DFT results

compound	space group	system	theory	volume [Å³ per atom]	experiment
NaAuBr2	R-3m	at 2 GPa	r²SCAN	24	-
TiNb3Li4	Im-3m	-	LDA	14	-
NbMoCN	P3m1	+2% uniaxial strain along [1-100]	PBEsol	11	-
ZrSiO4	F-43m	-	PBEsol	23	ZrSiO4 (I41/amd): volume 10.93 Å³/atom (diffraction)